DFT results

According to DFT-PBEsol, PdNi3 [Cmmm] (-2.4% biaxial strain in the (100) plane) has a lattice constant a of 5.185 Å, a lattice constant b of 6.928 Å, a lattice constant c of 2.511 Å, a density of 10.40 g/cm³, a mean distance to the nearest neighbour of 2.501 Å and a shortest distance from Pd to its first shell of neighbours of 2.501 Å.

At the DFT-PBE level, InGaAlP3 [Cm] (+0.75% biaxial strain in the (100) plane) shows a lattice constant a of 13.22 Å, a lattice constant b of 4.020 Å, a lattice constant c of 5.703 Å, a density of 3.698 g/cm³, a mean distance to the nearest neighbour of 2.415 Å and a shortest distance from Ga to its first shell of neighbours of 2.388 Å.

According to DFT-PBE, ordered TiW0.5Mo0.5Si2 [Pm] (+2% biaxial strain in the (001) plane) has a lattice constant a of 4.959 Å, a lattice constant b of 4.119 Å, a lattice constant c of 5.852 Å, a density of 6.779 g/cm³, a mean distance to the nearest neighbour of 2.559 Å and a shortest distance from Mo to its first shell of neighbours of 2.560 Å.

At the DFT-PBEsol level, CoNiSi4 [P4/mmm] shows a lattice constant a of 3.775 Å, a lattice constant c of 5.324 Å, a density of 5.033 g/cm³, a mean distance to the nearest neighbour of 2.301 Å, a shortest distance from Ni to its first shell of neighbours of 2.322 Å and a longest distance from Ni to its first shell of neighbours of 2.322 Å.

According to DFT-PBE, ordered Hf0.4Zr0.6Se2 [C2/m] (-0.75% uniaxial strain along [010]) has a lattice constant a of 12.72 Å, a lattice constant b of 4.965 Å, a lattice constant c of 12.10 Å, a density of 7.046 g/cm³, a mean distance to the nearest neighbour of 2.691 Å and a shortest distance from Hf to its first shell of neighbours of 2.650 Å.

According to DFT-PBE, NbTa2O6 [P-3m1] (-2.4% biaxial strain in the (0001) plane) has a lattice constant a of 3.540 Å, a lattice constant c of 8.564 Å, a density of 9.843 g/cm³, a mean distance to the nearest neighbour of 2.111 Å, a shortest distance from Ta to its first shell of neighbours of 2.055 Å and a longest distance from Ta to its first shell of neighbours of 2.193 Å.

According to DFT-PBE, Zr2VIn2 [P4/mbm] has a lattice constant a of 7.384 Å and a lattice constant c of 4.028 Å.

At the DFT (r2SCAN) level, Ti2PtNiGe2 [P-4m2] shows a lattice constant a of 4.073 Å, a lattice constant c of 5.864 Å, a density of 8.448 g/cm³ and a mean distance to the nearest neighbour of 2.476 Å.

According to DFT-PBEsol, Cu2HfVO4 [P4/mmm] (at 16 GPa) has a lattice constant a of 4.229 Å, a lattice constant c of 4.201 Å, a density of 9.296 g/cm³, a mean distance to the nearest neighbour of 2.100 Å, a shortest distance from V to its first shell of neighbours of 2.100 Å and a longest distance from V to its first shell of neighbours of 2.114 Å.

According to r2SCAN+D3(BJ), ordered SnPtS3.5Se0.5 [Cm] (-3% uniaxial strain along [100]) has a lattice constant a of 12.78 Å, a lattice constant b of 3.627 Å, a lattice constant c of 12.46 Å, a density of 6.010 g/cm³, a mean distance to the nearest neighbour of 2.453 Å and a shortest distance from Pt to its first shell of neighbours of 2.381 Å.

At the DFT (r2SCAN) level, LaBiAl2O6 [I-42m] (-0.5% uniaxial strain along [001]) shows a lattice constant a of 5.333 Å, a lattice constant c of 7.578 Å, a density of 7.670 g/cm³, a mean distance to the nearest neighbour of 2.017 Å, a shortest distance from La to its first shell of neighbours of 2.510 Å and a longest distance from La to its first shell of neighbours of 2.854 Å.

At the DFT-PBE level, InGa5P3As3 [P3m1] (at 1.5 GPa) shows a lattice constant a of 4.002 Å, a lattice constant c of 19.62 Å, a density of 4.766 g/cm³, a mean distance to the nearest neighbour of 2.413 Å, a shortest distance from As to its first shell of neighbours of 2.457 Å and a longest distance from As to its first shell of neighbours of 2.642 Å.

According to DFT-PBEsol, Pd3Ni3GeSi2 [Pm] (+3% uniaxial strain along [100]) has a lattice constant a of 6.396 Å, a lattice constant b of 3.300 Å, a lattice constant c of 6.309 Å, a density of 9.001 g/cm³, a mean distance to the nearest neighbour of 2.349 Å and a shortest distance from Ni to its first shell of neighbours of 2.277 Å.

According to DFT-PBE, ordered SrZr0.5Hf0.5O3 [Amm2] (at 4 GPa) has a lattice constant a of 8.244 Å, a lattice constant b of 5.828 Å, a lattice constant c of 5.844 Å, a density of 6.399 g/cm³, a mean distance to the nearest neighbour of 2.183 Å and a shortest distance from O to its first shell of neighbours of 2.038 Å.

According to DFT-PBEsol, ordered Zr0.5Hf0.5O2 [I-4m2] has a lattice constant a of 3.986 Å, a lattice constant c of 10.56 Å, a density of 6.602 g/cm³, a mean distance to the nearest neighbour of 2.057 Å, a shortest distance from Hf to its first shell of neighbours of 2.052 Å and a longest distance from Hf to its first shell of neighbours of 2.112 Å.

According to PBE+D3(BJ), Sn4S5Se3 [P3m1] (+1% biaxial strain in the (0001) plane) has a lattice constant a of 3.763 Å, a lattice constant c of 23.39 Å, a density of 5.047 g/cm³, a mean distance to the nearest neighbour of 2.641 Å, a shortest distance from Se to its first shell of neighbours of 2.700 Å and a longest distance from Se to its first shell of neighbours of 2.708 Å.

According to DFT (r2SCAN), B2 ruthenium aluminide [Pm-3m] (at 2 GPa) has a lattice constant a of 2.974 Å, a density of 8.083 g/cm³, a mean distance to the nearest neighbour of 2.576 Å, a shortest distance from Al to its first shell of neighbours of 2.576 Å, a longest distance from Al to its first shell of neighbours of 2.576 Å and a change in volume of -0.879 %. When RuAl (Pm-3m) at ambient pressure is measured, a = 2.992 Å (diffraction). When RuAl (CsCl type (B2), Pm-3m) at ambient pressure is measured, the density is 7.87 g/cm³ (theoretical density).

At the DFT-PBEsol level, ordered Cs0.5Li0.5NbO3 [R32] shows a lattice constant a of 5.683 Å, a lattice constant c of 13.93 Å, a density of 5.392 g/cm³ and a mean distance to the nearest neighbour of 2.171 Å.

At the DFT-PBEsol level, stishovite (silica) [P42/mnm] (at 8 GPa) shows a lattice constant a of 4.151 Å, a lattice constant c of 2.669 Å, a density of 4.339 g/cm³, a mean distance to the nearest neighbour of 1.758 Å, a shortest distance from O to its first shell of neighbours of 1.758 Å and a longest distance from O to its first shell of neighbours of 1.790 Å. When SiO2 (P42/mnm) at ambient pressure is measured, a = 4.179, c = 2.665 Å (powder). When SiO2 (stishovite, P42/mnm) at ambient pressure is measured, the density is 4.289 g/cm³.

According to DFT-PBE, La2ScTaO7 [Cmmm] has a lattice constant a of 7.505 Å, a lattice constant b of 10.98 Å, a lattice constant c of 3.885 Å, a density of 6.389 g/cm³ and a mean distance to the nearest neighbour of 2.151 Å.

At the DFT-PBEsol level, YSc2InN4 [Pmm2] (+2% biaxial strain in the (001) plane) shows a lattice constant a of 3.335 Å, a lattice constant b of 4.720 Å, a lattice constant c of 6.458 Å, a density of 5.711 g/cm³, a mean distance to the nearest neighbour of 2.282 Å and a shortest distance from Y to its first shell of neighbours of 2.363 Å.

At the DFT-PBEsol level, Na2Zn2SiSe [P4mm] (+3% biaxial strain in the (001) plane) shows a lattice constant a of 4.285 Å, a lattice constant c of 6.927 Å, a density of 3.706 g/cm³, a mean distance to the nearest neighbour of 2.695 Å, a shortest distance from Se to its first shell of neighbours of 2.788 Å and a longest distance from Se to its first shell of neighbours of 3.125 Å.

According to DFT-PBE, CuPb4Se4S4 [R3m] (-1.2% biaxial strain in the (0001) plane) has a lattice constant a of 7.921 Å, a lattice constant c of 19.55 Å, a density of 6.269 g/cm³, a mean distance to the nearest neighbour of 2.589 Å, a shortest distance from Se to its first shell of neighbours of 2.448 Å and a longest distance from Se to its first shell of neighbours of 2.830 Å.

According to DFT-PBEsol, BeCe2As2Te [P-6m2] (at 6 GPa) has a lattice constant a of 4.232 Å, a lattice constant c of 10.60 Å, a density of 5.721 g/cm³, a mean distance to the nearest neighbour of 2.457 Å, a shortest distance from Be to its first shell of neighbours of 2.016 Å and a longest distance from Be to its first shell of neighbours of 2.016 Å.

According to DFT-PBE, ordered Hf0.25Zr0.75O2 [P-4m2] (-0.75% biaxial strain in the (001) plane) has a lattice constant a of 3.589 Å, a lattice constant c of 10.58 Å, a density of 7.069 g/cm³, a mean distance to the nearest neighbour of 2.069 Å, a shortest distance from O to its first shell of neighbours of 2.065 Å and a longest distance from O to its first shell of neighbours of 2.071 Å.

According to DFT-PBE, Nb5N6 [P63/mcm] has a lattice constant a of 5.225 Å, a lattice constant c of 10.40 Å, a density of 7.407 g/cm³, a mean distance to the nearest neighbour of 2.156 Å, a shortest distance from Nb to its first shell of neighbours of 2.145 Å and a longest distance from Nb to its first shell of neighbours of 2.199 Å. Experiment gives Nb5N6 (P63/mcm) a = 5.193, c = 10.38 Å (diffraction).

According to PBE+U, Gd2Pt3Ga10 [P4/mbm] has a lattice constant a of 8.979 Å and a lattice constant c of 6.807 Å.

According to DFT (r2SCAN), ordered Hf2.5Zr2.5Pt3 [Amm2] has a lattice constant a of 5.334 Å, a lattice constant b of 14.25 Å, a lattice constant c of 8.200 Å, a density of 13.43 g/cm³, a mean distance to the nearest neighbour of 2.771 Å and a shortest distance from Zr to its first shell of neighbours of 2.665 Å.

At the DFT-PBE level, V3Pd6Ni6Al [P-6m2] shows a lattice constant a of 5.334 Å and a lattice constant c of 8.500 Å.

According to rev-vdW-DF2, ordered W0.5Mo0.5Te2 [P-6m2] (-0.8% biaxial strain in the (0001) plane) has a lattice constant a of 3.507 Å, a lattice constant c of 14.14 Å, a density of 8.711 g/cm³, a mean distance to the nearest neighbour of 2.729 Å, a shortest distance from W to its first shell of neighbours of 2.732 Å and a longest distance from W to its first shell of neighbours of 2.732 Å.

At the DFT (r2SCAN) level, SnPbZrTiO6 [Imm2] (-2.4% biaxial strain in the (001) plane) shows a lattice constant a of 5.484 Å, a lattice constant b of 5.542 Å, a lattice constant c of 9.162 Å, a density of 6.691 g/cm³, a mean distance to the nearest neighbour of 2.005 Å and a shortest distance from O to its first shell of neighbours of 1.755 Å.

At the DFT-PBE level, PtNi3Ti2Si2 [Pm] (+2.4% uniaxial strain along [001]) shows a lattice constant a of 4.695 Å, a lattice constant b of 4.040 Å, a lattice constant c of 5.638 Å, a density of 8.179 g/cm³, a mean distance to the nearest neighbour of 2.445 Å and a shortest distance from Pt to its first shell of neighbours of 2.440 Å.